Simulation summary

Formula & Space group & System & Theory & Remark & Result & experimental value \\
\hline
tungsten trioxide & P$\bar{4}$2$_1$m, no. 113 & Ir dopant on a W site (Ir$_{\mathrm{W}}$), 1 in 8 & DD-RSH-CAM & doubtful & theoretical maximum bandgap in the neighbourhood of the Fermi energy 2.002 eV & undoped WO3 (phase not stated): band gap = 2.7 eV (indirect, approximate) \\
hexagonal lanthanum bromide & - & Cl dopant on a Br site (Cl$_{\mathrm{Br}}$), 1 in 18 & evGW@r2SCAN & - & theoretical maximum bandgap in the neighbourhood of the Fermi energy 6.782 eV; theoretical highest occupied to lowest unoccupied eigenvalue gap 6.782 eV & undoped LaBr3 (P63/m): band gap = 5.9 eV \\
Pt3NiO8 & - & neutral Pt vacancy in a sheet, 36-atom cell & BEEF-vdW & - & theoretical maximum bandgap in the neighbourhood of the Fermi energy 0.212 eV; theoretical highest occupied to lowest unoccupied eigenvalue gap 0.019 eV & - \\
CsCl-type rubidium hydride & - & Ba dopant on a Rb site (Ba$_{\mathrm{Rb}}$), 1 in 16 & LDA & - & theoretical maximum bandgap in the neighbourhood of the Fermi energy 1.812 eV; theoretical highest occupied to lowest unoccupied eigenvalue gap 0.000 eV & undoped RbH (Fm-3m): band gap = 4.91 eV (powder, optical transmission) \\
hexagonal gadolinium indate & - & - & DD-r2SCANH & - & theoretical maximum bandgap in the neighbourhood of the Fermi energy 4.103 eV; theoretical highest occupied to lowest unoccupied eigenvalue gap 4.103 eV; largest single-site spin moment (m$_{max}$) 6.802 μ_B & - \\
Ga4AlP3As2 & R3m & In substituting for Ga (site 1 of 4), 1 in 16 & DD-r2SCANH & - & theoretical maximum bandgap in the neighbourhood of the Fermi energy 2.075 eV; theoretical highest occupied to lowest unoccupied eigenvalue gap 2.075 eV & - \\
CuAsO$_4$ & I$\bar{4}$, no. 82 & neutral H interstitial (H$_{\mathrm{i}}$), 24-atom cell & optB86b-vdW & doubtful & theoretical maximum bandgap in the neighbourhood of the Fermi energy 1.963 eV & - \\
rubidium hexatitanate & C2/m, no. 12 & neutral Ti vacancy defect (Vac$_{\mathrm{Ti}}$) (site 1 of 3), 42-atom cell & HSE06 & - & theoretical maximum bandgap in the neighbourhood of the Fermi energy 2.967 eV; theoretical highest occupied to lowest unoccupied eigenvalue gap 2.967 eV; total spin moment per cell 2 μ_B; largest single-site spin moment (m$_{max}$) 0.673 μ_B & - \\
In3Si3PTe8 & C2/m & far pair & HSE06+D3(BJ) & - & theoretical maximum bandgap in the neighbourhood of the Fermi energy 0.855 eV; theoretical highest occupied to lowest unoccupied eigenvalue gap 0.000 eV & - \\
Cd3SSeTe & Cc & - & DD-RSH-CAM & - & theoretical maximum bandgap in the neighbourhood of the Fermi energy 1.898 eV; theoretical highest occupied to lowest unoccupied eigenvalue gap 1.898 eV & - \\
MnFe$_2$Al & I4/mmm, no. 139 & - & MS1 & - & theoretical maximum bandgap in the neighbourhood of the Fermi energy 0.393 eV; theoretical highest occupied to lowest unoccupied eigenvalue gap 0.393 eV & - \\
NbS3-I & P-1 & W substituting for Nb (site 2 of 2), 1 in 8 & r2SCAN+D3(BJ) & - & theoretical maximum bandgap in the neighbourhood of the Fermi energy 0.251 eV; theoretical highest occupied to lowest unoccupied eigenvalue gap 0.000 eV & undoped NbS3 (P-1): band gap = 1.0 eV (photoconduction edge) \\
Chevrel-phase Mo$_3$Se$_4$ & - & Te dopant on a Se site (Te$_{\mathrm{Se}}$) (3-fold site), 6.25% Te & GFN1-xTB (tight binding) & - & theoretical maximum bandgap in the neighbourhood of the Fermi energy 0.333 eV; theoretical highest occupied to lowest unoccupied eigenvalue gap 0.000 eV & undoped Mo3Se4 (Chevrel phase, R-3): band gap = 0 eV (a metal, no gap) \\
Sb$_2$SeTe$_2$ & - & neutral Te on the Sb site (Te$_{\mathrm{Sb}}$) (next to 2 Se and 4 Te) in a sheet, 20-atom cell & rVV10 & doubtful & theoretical maximum bandgap in the neighbourhood of the Fermi energy 0.270 eV & - \\
K$_2$PtC$_6$N$_6$ & P$\bar{3}$1m, no. 162 & As dopant on a C site (As$_{\mathrm{C}}$), 1 in 18 & HISS & - & theoretical maximum bandgap in the neighbourhood of the Fermi energy 3.049 eV; theoretical highest occupied to lowest unoccupied eigenvalue gap 3.049 eV; total spin moment per cell 1 μ_B; largest single-site spin moment (m$_{max}$) 0.651 μ_B & - \\
MgHg$_4$Zn$_3$S$_8$ & P3m1, no. 156 & neutral Zn on the Hg site (Zn$_{\mathrm{Hg}}$) (site 2 of 4), 48-atom cell & HSE06 & - & theoretical maximum bandgap in the neighbourhood of the Fermi energy 1.479 eV; theoretical highest occupied to lowest unoccupied eigenvalue gap 1.479 eV & - \\
CaBe$_2$N$_2$ & I4/mcm, no. 140 & - & r2SCAN0 & - & theoretical maximum bandgap in the neighbourhood of the Fermi energy 4.728 eV; theoretical highest occupied to lowest unoccupied eigenvalue gap 4.728 eV & - \\
B$_5$PAs$_3$Sb & R3m, no. 160 & - & PBEsol & - & theoretical maximum bandgap in the neighbourhood of the Fermi energy 0.373 eV; theoretical highest occupied to lowest unoccupied eigenvalue gap 0.373 eV & - \\
lead diselenide & I4/mcm, no. 140 & Lu dopant on a Pb site (Lu$_{\mathrm{Pb}}$), 25% Lu & r2SCAN & - & theoretical maximum bandgap in the neighbourhood of the Fermi energy 0.416 eV; theoretical highest occupied to lowest unoccupied eigenvalue gap 0.000 eV & - \\
In$_2$Ga$_4$N$_5$As & P3, no. 143 & neutral In vacancy defect (Vac$_{\mathrm{In}}$) (4-fold site), 36-atom cell & r2SCAN+rVV10 & - & theoretical maximum bandgap in the neighbourhood of the Fermi energy 0.357 eV; theoretical highest occupied to lowest unoccupied eigenvalue gap 0.062 eV & - \\
NiAs-type BaO & P63/mmc & P substituting for O, 1 in 24 & PBEsol0 & - & theoretical maximum bandgap in the neighbourhood of the Fermi energy 2.087 eV; theoretical highest occupied to lowest unoccupied eigenvalue gap 2.087 eV; total spin moment per cell 1 μ_B; largest single-site spin moment (m$_{max}$) 0.629 μ_B & undoped BaO (Fm-3m): band gap = 3.9 eV \\
RaFeTeO$_6$ & P312, no. 149 & - & SOGGA11 & doubtful & theoretical maximum bandgap in the neighbourhood of the Fermi energy 0.436 eV & - \\
MnBi$_2$S$_4$ & I4$_1$/amd, no. 141 & - & DD-RSH-CAM & - & theoretical maximum bandgap in the neighbourhood of the Fermi energy 1.932 eV; theoretical highest occupied to lowest unoccupied eigenvalue gap 1.932 eV; largest single-site spin moment (m$_{max}$) 4.470 μ_B & - \\
MgBeSi$_2$P$_4$ & I$\bar{4}$, no. 82 & Sb dopant on a Si site (Sb$_{\mathrm{Si}}$) (site 2 of 2), 1 in 10 & PBE0 & - & theoretical maximum bandgap in the neighbourhood of the Fermi energy 1.406 eV; theoretical highest occupied to lowest unoccupied eigenvalue gap 0.189 eV; total spin moment per cell 1 μ_B; largest single-site spin moment (m$_{max}$) 0.096 μ_B & - \\